Simulation summary

MoSSe in P-3m1 by rev-vdW-DF2 → calculated smallest direct gap 1.548 eV
TlI in No. 225 by GGA-PBEsol → calculated smallest direct gap 1.754 eV; vs experiment: TlI (Cmcm): band gap = 2.8 eV
GeSi13 in No. 160, -3% [1-100] uniaxial strain by GGA-PBE (remark: doubtful: the gap is so narrow that the bands may be crossed or inverted) → calculated smallest direct gap 1.293 eV
Hf2CaO5 in No. 63, -0.75% biaxial strain parallel to (001) by LDA → calculated smallest direct gap 4.819 eV
ordered Hf0.75Zr0.25O2 in No. 1 by GGA-PBEsol → calculated smallest direct gap 4.322 eV
GeSi3O8 in C2, +1% biaxial strain in the (001) plane by GLLB-SC → calculated smallest direct gap 8.049 eV
NiAs2 in No. 15, +1% [001] uniaxial strain by r2SCANh (remark: doubtful: the k-points may have missed a band edge, or a crossing of bands) → calculated smallest direct gap 1.339 eV; vs experiment: unstrained NiAs2 (β, rammelsbergite, marcasite type, Pnnm): band gap = 0.05 eV (ceramic, thermal gap, approximate, from data at 400-500 K, resistivity vs temperature)
KBr in Pm-3m by GW (G₀W₀@PBE) → calculated smallest direct gap 6.558 eV; vs experiment: KBr (rock salt, Fm-3m): band gap = 7.4 eV (mostly low-temperature values)
LuOI in No. 129 by r²SCAN → calculated smallest direct gap 4.029 eV
CdZnSe2 in P-4m2, +3% biaxial strain in the (001) plane, other dimensions held by LDA → calculated smallest direct gap 0.382 eV; vs experiment: unstrained CdZnSe2 (alloy, F-43m): band gap = 2.1 eV (experimental value quoted from Adachi's 2009 compilation)
TiMg2O4 in No. 227, at the lattice parameters of Mg2SiO4 by GGA-PBEsol → calculated smallest direct gap 4.738 eV
α-HfNBr, under 4 GPa by optB88-vdW → calculated smallest direct gap 2.301 eV
ZrHfO4 in Cmmm, on the lattice of ZrGeO4 by HSE06@PBE → calculated smallest direct gap 5.996 eV
1T-Sc2CCl2 in No. 164 by LDA → calculated smallest direct gap 1.027 eV
B-type Sc2O3 in C2/m, +4.5% uniaxial strain along [001] by r²SCAN → calculated smallest direct gap 4.226 eV; vs experiment: unstrained Sc2O3 (cubic, Ia-3): band gap = 6.0 eV
zincblende GaN in No. 216, ε = +3% along [111], all other strain components zero by GW (G₀W₀@PBE) → calculated smallest direct gap 2.233 eV; vs experiment: unstrained GaN (zincblende, F-43m): band gap = 3.23 eV (direct, modulated photoreflectance)
Sn3GeO8 in Immm by HSE06@PBE → calculated smallest direct gap 2.783 eV
Bi2OTe2 in No. 129 by r2SCAN+D3(BJ) → calculated smallest direct gap 1.004 eV
InCaRbP2 in No. 115, -1.2% biaxial strain parallel to (001) by GW (G₀W₀@PBE) → calculated smallest direct gap 1.801 eV
Pb2BiTaO6 in R-3, -1% uniaxial strain along [11-20] by GGA-PBE → calculated smallest direct gap 2.022 eV
B3Sb2As in No. 44, -1.5% biaxial strain parallel to (001) by TASK → calculated smallest direct gap 1.739 eV
ordered In0.5Al0.5Sb in No. 115, ε = +1% along [100], all other strain components zero by GW (G₀W₀@LDA) → calculated smallest direct gap 0.861 eV
ordered In0.5Ga0.5N in No. 156 by HSE → calculated smallest direct gap 1.064 eV; vs experiment: In0.5Ga0.5N (alloy, wurtzite, P63mc): band gap = 1.75 eV (film, 295 K, optical absorption)
AlIn2P3 in No. 156, +1% biaxial strain parallel to (11-20) by HSE06@PBE → calculated smallest direct gap 1.598 eV